Calculated properties

formula  symmetry  system  functional  remark  result  measured
KLi3TiS4  #215  -  DFT (PBEsol)  -  E_form -1.36 eV/atom  -
CsNaMgO2  #15  -  r2SCAN-L  -  E_form -1.88 eV/atom  -
Ba2SrAs2  #164  -  DFT (PBEsol)  doubtful  static dielectric constant ε_0 21.2  -
WCo2Cu  #139  using the WRh2Cu cell parameters  DFT (PBEsol)  without LO-TO splitting  highest optical phonon frequency at Γ 185 1/cm  -
cubic TiS2  Fd-3m  +4.5% shear strain between [110] and [001]  GFN1-xTB (tight binding)  -  computed minimum direct energy gap 0.149 eV  -
Ta3W6NbMo2  #71  -  HSEsol  -  computed E_gap 0.00 eV  -
half-Heusler ZrIrSb  -  -  PET-OMat-S+D3(BJ) (machine-learned potential)  -  V/N 20.8 Å^3/atom  -
YScIn2N4  #12  -1.2% biaxial strain parallel to (001)  MACE-MPA-0 (machine-learned potential)  -  energy difference ΔE with respect to the unstrained lattice 2.850 meV atom⁻¹; mean in-plane stress σ_∥ (positive = tensile) -2.987 GPa  -
Fr2Rb4I5Br  #12  -  DD-RSH-CAM+SOC  -  computed E_gap 6.04 eV  -
Sc2InY2N5  I4mm  -  LAK  -  V/N 13.4 Å^3/atom  -
Ti2ZnSi  #123  -  HSE06 hybrid DFT  -  E_form -0.40 eV/atom  -
AuC2N3  #63  -  r2SCAN+D3(BJ)  without LO-TO splitting  highest optical phonon frequency at Γ 2473 1/cm  -
TiCu4Al3  #139  -  r2SCAN-L  -  computed E_gap 0.00 eV  -
Na2Se5  C2/m  -  DFT-LDA  doubtful: it includes the strain energy of another functional's geometry  E_form -0.46 eV/atom  -
Cs2CaClI3  #71  -  r2SCAN meta-GGA  -  unit-cell parameter a 5.394 Å; cell parameter along the b axis 6.141 Å; length of lattice vector c 19.67 Å; density ρ 3.680 g/cm³; average nearest-neighbor distance 3.217 Å; mean Cs–neighbor distance (9 nearest neighbors) 4.042 Å  -
Cd4Hg2S3Te2Se  #8  -  HISS  -  computed E_gap 0.98 eV  -
KNaNb2O6  #160  -  BLYP  doubtful  reciprocal of the direction-averaged inverse hole effective mass 1.704 m0  -
CsMgBeCl5  #1  -  DFT (PBEsol)  -  average ε_∞ 2.586; isotropically averaged refractive index n(λ → ∞) 1.608  -
SrS3  P-421m  -  r2SCAN meta-GGA  -  reciprocal of the direction-averaged inverse hole effective mass 1.360 m0  -
NaBa2AgBr6  R3  at 2 GPa  r2SCAN meta-GGA  without LO-TO splitting  highest optical phonon frequency at Γ 221 1/cm  -
hexagonal CdS  -  -  DFT-LDA  -  V/N 24.1 Å^3/atom  volume 25.12 Å³/atom (diffraction)
V3Ru  #223  -  HSE12s  -  density of states within about 0.2 eV of the Fermi energy 0.542 states/eV per atom  -
Y2PS  #12  -  optB88-vdW  -  V/N 22.1 Å^3/atom  -
Ba6BiSb2Br3  #12  -  HSE06 hybrid DFT  doubtful: it includes the strain energy of another functional's geometry  alloy formation enthalpy from the R-3m parent compounds Ba2SbBr and Ba2BiBr 0.210 meV atom⁻¹  -